{"compound": "LaTaO4", "space_group": "P21/c", "measured": "LaTaO4 (Cmc21): volume 13.63 Å³/atom (diffraction)", "method": "PBEsol", "cell volume per atom [Å³ per atom]": 14}
{"compound": "Pb4C3Ge", "space_group": "Cm", "method": "PBEsol", "cell volume per atom [Å³ per atom]": 20}
{"compound": "ordered BiSbSe0.5Te2.5", "space_group": "Cm", "method": "LDA", "cell volume per atom [Å³ per atom]": 31}
{"compound": "ordered In0.5Ga0.5Sb", "space_group": "P3m1", "method": "r2SCAN", "cell volume per atom [Å³ per atom]": 32}
{"compound": "In2AlAs3", "space_group": "I-4m2", "system": "-3% uniaxial strain along [110]", "method": "r2SCAN", "cell volume per atom [Å³ per atom]": 26}
{"compound": "Ga2Al2AsSb3", "space_group": "R3m", "method": "PET-OMat-S (machine-learned potential)", "cell volume per atom [Å³ per atom]": 28}
{"compound": "Sc5Sn3", "space_group": "P63/mcm", "measured": "volume 22.85 Å³/atom (diffraction)", "method": "PBE", "cell volume per atom [Å³ per atom]": 24}
{"compound": "NiW2", "space_group": "Fm-3m", "method": "RPBE", "cell volume per atom [Å³ per atom]": 16}
{"compound": "ordered Cd0.5Hg0.5Te", "space_group": "P-4m2", "system": "uniaxial strain ε = -2% along [100]", "method": "PBEsol", "cell volume per atom [Å³ per atom]": 34}
{"compound": "TiHfCN", "space_group": "P4/mmm", "method": "MS2", "cell volume per atom [Å³ per atom]": 11}
{"compound": "Ta2O5", "space_group": "Pmm2", "measured": "Ta2O5 (Pmmm): volume 12.73 Å³/atom (diffraction)", "method": "PET-OMat-S (machine-learned potential)", "cell volume per atom [Å³ per atom]": 13}
{"compound": "cubic CsGeCl3", "space_group": "Pm-3m", "method": "RPBE", "cell volume per atom [Å³ per atom]": 32}
{"compound": "HfSiO4", "space_group": "R-3m", "measured": "HfSiO4 (I41/amd): volume 10.73 Å³/atom (diffraction)", "method": "MACE-MPA-0 (machine-learned potential)", "cell volume per atom [Å³ per atom]": 23}
{"compound": "cubic perovskite KMnF3", "space_group": "Pm-3m", "measured": "volume 14.70 Å³/atom (298 K, diffraction)", "method": "PET-OMat-S (machine-learned potential)", "cell volume per atom [Å³ per atom]": 15}
{"compound": "Mg2SnSiO6", "space_group": "R3", "method": "PBE", "cell volume per atom [Å³ per atom]": 10}
{"compound": "Gd6Pt2Ga", "space_group": "Immm", "method": "PBE+U", "cell volume per atom [Å³ per atom]": 27}
{"compound": "ordered Na0.5Li0.5TaO2", "space_group": "P-3m1", "system": "+0.8% biaxial strain parallel to (0001)", "method": "PET-OMat-S (machine-learned potential)", "cell volume per atom [Å³ per atom]": 11}
{"compound": "ordered In0.375Al0.625N", "space_group": "Cm", "method": "PET-OMat-S (machine-learned potential)", "cell volume per atom [Å³ per atom]": 12}
{"compound": "In2GaTe2Se", "space_group": "Immm", "system": "P = 2 GPa", "method": "r2SCAN", "cell volume per atom [Å³ per atom]": 26}
{"compound": "ordered Sn0.125Si0.875", "space_group": "P3m1", "method": "WC", "cell volume per atom [Å³ per atom]": 22}
{"compound": "YPtBi", "space_group": "F-43m", "system": "-1% uniaxial strain along [111]", "method": "PET-MAD-S 1.6+D3(BJ) (machine-learned potential)", "cell volume per atom [Å³ per atom]": 25}
{"compound": "CdIn2GeO6", "space_group": "P-6m2", "system": "P = 10 GPa", "method": "LDA", "cell volume per atom [Å³ per atom]": 12}
{"compound": "Rb2LaV2O7", "space_group": "P-1", "method": "PBE+U", "cell volume per atom [Å³ per atom]": 14}
{"compound": "LiRh3", "space_group": "Imm2", "system": "+1.6% biaxial strain parallel to (100)", "method": "PBE", "cell volume per atom [Å³ per atom]": 14}